Simulation summary

NaLiCl2 (R-3m), (11-20) surface, 9.4 Å film
functional: PET-OMAD-S (machine-learned potential)
surface formation energy: 0.33 J/m²

In2GaP2As (P3m1, No. 156), (11-20) slab, 8.2 Å film
functional: HSE03
CBM depth below vacuum: 3.77 eV

PdZnAl (F-43m, No. 216)
functional: DFT (PBEsol)
density of states N(E) averaged over approximately E_F ± 0.2 eV: 0.404 states/eV per atom
average Fermi velocity: 10.31 10⁵ m/s

tolbachite (copper(II) chloride), 2D sheet, 3 layers
functional: PBE+D3(BJ)
mean NN distance: 2.284 Å
vertical distance between the top and bottom atoms: 14.22 Å
average spacing between adjacent layers: 5.731 Å

monoclinic hafnium oxide (P21/c, No. 14), Cu substitutional on Hf, 12.5% Cu
functional: DFT (PBEsol)
a-axis length: 5.089 Å
unit cell dimension b: 5.122 Å
cell parameter along the c axis: 5.276 Å
mean dopant-site bond length (CN = 7): 2.133 Å
relative change in volume per atom: -0.926 %

In2GaPAs2 (P3m1, No. 156), (11-20) slab, 4.2 Å film
functional: HSE06 hybrid DFT
CBM depth below vacuum: 3.37 eV

Si2CGe (Pmc21), neutral Ge-on-Si antisite (site 1 of 2), 32-atom cell
functional: DFT (PBE)
average outward relaxation of the first-neighbor shell around the defect: 0.074 Å
maximum atomic displacement in the host lattice: 0.079 Å

HfSSe (C2/m), sheet, 1 layer
functional: HSE06@PBE
computed band-gap energy: 1.52 eV

LiInO2 (lithium indium oxide) (P4/nmm, No. 129), neutral interstitial Li, under +1.5% of biaxial strain in the (001) plane (on the ordered crystal's own axes), 32-atom cell, from the pure elements
functional: PBE+D3(BJ)
defect formation enthalpy ΔH_f: -1.47 eV

ZrWC (P3m1, No. 156), neutral antisite Zr on the W sublattice, 27-atom cell
functional: DFT (PBEsol)
density of states N(E) averaged over approximately E_F ± 0.4 eV: 0.590 states/eV per atom

WMoC (P21212)
functional: DFT (PBEsol)
softest optical mode frequency at q = 0 (negative if unstable): 116.4 1/cm

SeS5 (P1, No. 1)
functional: rSCAN
remark: doubtful: it includes the strain energy of another functional's geometry
E_form: 0.04 eV per atom

L12 HfIr3, (111) slab, 9.1 Å film
functional: PBE+SOC
density of states N(E) averaged over approximately E_F ± 0.2 eV: 1.031 states/eV per atom

YNbPd, (110)-oriented film, about 9 Å thick, with Ag for the outermost Pd
functional: DFT (PBEsol)
mean NN distance: 2.760 Å
vertical distance between the top and bottom atoms: 7.575 Å
shortest interatomic distance between a substituted site and the remainder of the film: 2.789 Å

ordered PbSe0.25S0.75 (Pm-3m, No. 221), neutral antisite Se on the S sublattice, 32-atom cell
functional: DFT (PBEsol)
computed E_gap (HOMO-LUMO): 0.094 eV

high quartz (silica)
functional: r2SCAN meta-GGA
cell volume per atom: 13.6 Å³/atom
lab value: volume 13.23 Å³/atom (diffraction)

CuAlTe2 (copper aluminum ditelluride) (R-3m, No. 166), Zn substitutional on Cu, 1 in 7
functional: DFT (PBEsol)
a-axis length: 3.966 Å
cell parameter along the c axis: 19.30 Å
mean dopant-site bond length (CN = 6): 2.819 Å
relative change in volume per atom: 1.037 %

Ga2AlP3 (Imm2, No. 44), (100) slab, 7.7 Å film
functional: DFT (PBE)
remark: doubtful: it includes the strain energy of another functional's geometry
surface formation energy: 0.82 J/m²

Co4GeSi3 (R3), Zn substituting for Co (next to 6 Co, 1 Ge and 6 Si), 1 in 16
functional: DFT (PBE)
a-axis length: 6.363 Å
cell parameter along the c axis: 7.892 Å
mean dopant-site bond length (CN = 13): 2.626 Å
relative change in volume per atom: 1.807 %

AgCuHgI4 (P222, No. 16), Ga substitutional on Hg, 1 in 4
functional: HSE06 hybrid DFT
computed largest energy gap near the Fermi level: 0.952 eV
computed E_gap (HOMO-LUMO): 0.250 eV
total spin moment per cell: 1 μB
maximum atom-resolved spin moment: 0.230 μB

Al4PAs2Sb (Cm, No. 8), (010) slab, 8.1 Å film
functional: DFT (PBEsol)
CBM depth below vacuum: 4.35 eV

GeBi2SeTe3 (R3m, No. 160)
functional: DFT (PBE)
remark: doubtful: it includes the strain energy of another functional's geometry
E_form: -0.23 eV per atom

GaN (gallium nitride), (10-10) slab, 11.2 Å film
functional: Tersoff (force field)
surface formation energy: 1.83 J/m²

ordered Sn0.25Si0.75C (P3m1, No. 156), (11-20) slab, 4.8 Å film
functional: DFT (PBEsol)
workfunction: 5.00 eV